Within r²SCAN, LuReOs (space group Imma) (no spin) is found to have a mean atomic volume of 18 Å3/atom.
Within phonons alone in r2SCAN, at 300 K, hexagonal HoScB4 (space group P6/mmm, hexagonal) is found to have an electron mean free path λ at room temperature (r2SCAN) of 10.6 nm.
Within r²SCAN, trigonal Cs2TlI3 (space group P-3m1, trigonal) is found to have a mean atomic volume of 45 Å3/atom.
rhombohedral Cs8Ta7SbF48 (space group R3, rhombohedral) was studied in r²SCAN, where its magnetic moment per atom equals 0.0 μ_B/atom.
Within r²SCAN, cubic LiNiZn2 (space group Fm-3m, cubic) is found to have a ρ of 6.70 g/cm3, an energy relative to competing phases of 2 meV/atom, a cohesive energy of 2.52 eV atom⁻¹ and a Fermi-level density of states of 0.37 per eV per atom.
hexagonal KPb(CO3)F (space group P-6m2, hexagonal) was studied in r²SCAN, where its ρ equals 4.62 g/cm3, its energy relative to competing phases equals 17 meV/atom and its cohesive energy equals 4.87 eV atom⁻¹.
Zr2Se3 (space group R3m) was studied in r2SCAN+D4, for the best-conducting or the mean polarisation, where its photon energy at which the interband ε2 reaches 1 for the best-conducting or the mean polarization equals 0.69 eV and its lowest plasmon energy ħω_p (highest-conductivity or averaged polarization) equals 0.58 eV.
Within r2SCAN+rVV10, orthorhombic SnClF (space group Pnma, orthorhombic) is found to have a ρ of 4.63 g/cm3, an energy relative to competing phases of 18 meV/atom and a cohesive energy of 3.73 eV atom⁻¹.
La2Ge2Br (space group R-3m) was studied in r2SCAN+rVV10, where its charge-current spin polarization Pj (majority spin positive) equals 0.0 %, its rms group velocity of electrons at the Fermi energy equals 5.74 10⁵ m/s, its ωp,min over all directions equals 1.12 eV, its ρλ equals 23.8 10⁻¹⁶ Ω m², its minimum ρλ over the transport axes equals 16.6 10⁻¹⁶ Ω m² and its ρ × λ (worst-case axis) equals 188.0 10⁻¹⁶ Ω m².
monoclinic TlGeI2Cl (space group Pm, monoclinic) was studied in r2SCAN+rVV10, where its ρ equals 5.10 g/cm3, its energy relative to competing phases equals 53 meV/atom and its cohesive energy equals 2.76 eV atom⁻¹.
SmThN2Br (space group P63mc) (temperature: 300) was studied in Boltzmann equation in PET-OMat, on a structure that the potential relaxed and DFT didn't, where its average phonon thermal conductivity at room temperature from Boltzmann transport with an ML potential equals 7.47 W/(m·K), its phonon thermal conductivity in the direction of highest conductivity at room temperature from Boltzmann transport calculations with an ML potential equals 10.26 W/(m·K), its phonon thermal conductivity κph in the direction where it is lowest, from the Boltzmann equation with an ML potential at room temperature equals 1.88 W/(m·K), its MLIP-based Boltzmann-transport lattice thermal conductivity anisotropy (highest/lowest direction) at room temperature equals 5.46, its orientation-averaged phonon thermal conductivity at room temperature excluding phonon-isotope scattering (BTE with MLIP force constants) equals 7.66 W/(m·K) and its mean frequency-normalised phonon linewidth at room temperature from MLIP-based Boltzmann transport equals 1.4 %.
Within r2SCAN+rVV10, from the optical spectrum, rhombohedral Li2Mg4Hf9N14 (space group R-3m, rhombohedral) is found to have a plasma frequency of the Drude term of 1.21 eV.
cubic Cs2MgMnCl6 (space group Fm-3m, cubic) was studied in time-dependent LDA, where its main EELS peak energy (TDDFT) equals 21.9 eV.
Experimentally, RbReO4 (I41/a) has a formation enthalpy of -256.9 kcal/mol (298 K). rhombohedral RbReO4 (space group R3m, rhombohedral) was studied in r²SCAN, where its heat of formation equals -2.0 eV atom⁻¹.
Within r²SCAN, orthorhombic LiCuAl (space group Imma, orthorhombic) is found to have a planar-surface αs of 30 %, a plasmonic quality factor −ε1/ε2 at 250 nm of 0.84, a R at 250 nm of 52 % and a luminous transmittance in daylight (10 nm film) of 24 %.
trigonal LaCl9 (space group P3, trigonal) was studied in r2SCAN+rVV10, where its calculated minimum direct band gap equals 2.99 eV.
Within r2SCAN, of the electrons alone, at long wavelengths, orthorhombic Pb5Bi2O4F8 (space group Imm2, orthorhombic) is found to have an optical anisotropy Δn of 0.103 and a n of 2.097.
orthorhombic BaSrTiSnO6 (space group Pmm2, orthorhombic) was studied in r2SCAN+rVV10, where its ρ equals 6.22 g/cm3, its energy relative to competing phases equals 20 meV/atom and its cohesive energy equals 5.99 eV atom⁻¹.
CsPbPS4 (space group Pnma) was studied in r2SCAN, of the electrons alone, at long wavelengths, where its optical anisotropy Δn equals 0.325 and its n equals 2.229.
Within GGA-PBEsol, SrCa6MgPd2 (space group Fm-3m) is found to have a heat of formation of -0.2 eV atom⁻¹.
tetragonal CsLiH2 (space group P4/mmm, tetragonal) was studied in r²SCAN, where its magnetic moment per atom equals 0.0 μ_B/atom.
Experiment gives KMgF3 (Pm-3m) a highest zone-centre phonon of 456.7 cm⁻¹ (single crystal, infrared reflectivity at room temperature). perovskite KMgF3 was studied in HSE (remark: without LO-TO splitting), where its ω_max(Γ) equals 443 cm^-1.
Within HSE, hexagonal CaB3C4N (space group P-6m2, hexagonal) is found to have a calculated minimum direct band gap of 2.28 eV, a ρ of 2.15 g/cm3 and an energy relative to competing phases of 22 meV/atom.
monoclinic Li2MgZrS4 (space group C2/m, monoclinic) was studied in r²SCAN, where its ρ equals 3.01 g/cm3, its energy relative to competing phases equals 24 meV/atom and its cohesive energy equals 4.49 eV atom⁻¹.
Within r2SCAN+rVV10, RbAgTe (space group Pmma) is found to have a mean atomic volume of 36 Å3/atom.
Measurements on PrOBr (P4/nmm) find a volume of 20.59 Å³/atom (293 K, diffraction). tetragonal PrOBr (space group P4/nmm, tetragonal) (temperature: 300) was studied in self-consistent phonons (a learned potential corrected by r2SCAN+rVV10, on DFT's structure as the potential relaxed it when warm), where its lowest static phonon frequency in the supercell at room temperature (SCPH, r2SCAN-corrected potential) equals 40 cm^-1, its SCPH static frequency of the lowest cell-doubling phonon at room temperature with an r2SCAN-corrected MLIP equals 41 cm^-1, its static frequency of the lowest Γ-point optical phonon at room temperature from SCPH with an r2SCAN-corrected potential equals 91 cm^-1, its lowest optical phonon frequency at q = 0 in the static limit, if the mode is polar, at room temperature from SCPH with a machine-learned potential corrected to r2SCAN equals 91 cm^-1, its anharmonicity measure σ at room temperature from SCPH with an r2SCAN+rVV10-corrected potential equals 0.19 and its V(300 K) from SCPH with an ML potential corrected to r²SCAN equals 21.03 Å3/atom.
tetragonal FeGa2Te4 (space group I-4, tetragonal) was studied in r2SCAN+rVV10, where its highest hole effective mass in any crystal direction equals 14.93 m_0, its separation ΔE between the top valence band and the next lower band at the hole band edge equals 0.68 eV, its minimum CB to CB+1 separation ΔE_min around the CBM equals 0.39 eV and its smallest energy separation to the next band among states near the valence band maximum equals 0.38 eV.
Within r²SCAN, ZnSiSbAs (space group Cc) is found to have a mean atomic volume of 24 Å3/atom.
Ru2NbAl (space group Fm-3m) was studied in PBEsol, quasi-harmonic to first order, where its PBEsol mean coefficient of linear thermal expansion (CLTE) between 300 and 1000 K equals 6.6 ppm/°C, its average linear thermal expansion coefficient at room temperature (PBEsol) equals 6.2 ppm/°C and its mode-averaged Grüneisen parameter at room temperature calculated with the PBEsol functional equals 1.75.
Within r²SCAN, tetragonal MgAl (space group P4/mmm, tetragonal) is found to have a heat of formation of 0.0 eV atom⁻¹.
Cs2TeCl (space group C2/m) was studied in r2SCAN+rVV10, where its mean atomic volume equals 47 Å3/atom.
Within DD-r2SCANH with spin-orbit coupling, orthorhombic AgBiSCl2 (space group Cmcm, orthorhombic) is found to have a bandgap difference (lowest direct − fundamental, DD-r2SCANH) of 0.00 eV.